Calculated properties

- aluminum diboride in P6/mmm, #191: DFT (LDA) (remark: without LO-TO splitting) highest-frequency Γ mode without LO–TO splitting 1002 1/cm [experimental value: highest zone-centre phonon = 980 cm⁻¹ (hexagonal AlB2-type, Raman scattering)]
- Sr₂BiH₂ in I4/mmm, #139: DFT-PBEsol electronic density of states near the Fermi level (within about 0.4 eV) 0.156 states/eV per atom
- Ga₃AlAs₂Sb₂ in P3m1, #156: PET-OMat-S (machine-learned potential) heat of formation -0.2 eV/atom
- BeCu₂BrCl₃ in Cm, #8, (010) biaxial strain, ε = -1.6%: DFT (r2SCAN) mean atomic volume 21 Å3/atom